Computed values

crystal	symmetry	case	theory	remark	result	expt.
Fe2Co7	No. 162	-	EAM (force field)	without LO-TO splitting	highest Γ-point phonon frequency 268 cm⁻¹	-
TaRuPt4	F-43m	-	HISS	doubtful	D(E) averaged from about 0.2 eV below to about 0.2 eV above EF 0.381 states/eV per atom	-
Ge6SSe4Te	No. 8	at 4.5 GPa	r²SCAN	-	calculated bandgap energy 0.19 eV	-
Ba3Ni2O6	I4/mmm	-	PBEsol	-	mean atomic volume 14.6 Å^3/atom	-
VSeS	No. 166	in the unit cell of TaSeS	rev-vdW-DF2	-	average nearest-neighbor distance ⟨dNN⟩ 2.451 Å; avg. NN distance at the V site (6 neighbors) 2.452 Å	-
Co5PdNi2	No. 160	at 15 GPa	PBEsol+DMFT	-	maximum long-time d-shell magnetic moment in the paramagnetic phase 0.807 Bohr magnetons; largest instantaneous d-shell magnetic moment 1.621 Bohr magnetons; quasiparticle mass renormalisation 2.037	-
GdPdGa	P-62m	-	HISS	-	net spin moment 2.53 Bohr magnetons per atom	-
h-boron nitride	No. 194	-	GFN1-xTB (tight binding)	-	mean atomic volume 9.2 Å^3/atom	volume 9.04 Å³/atom (diffraction)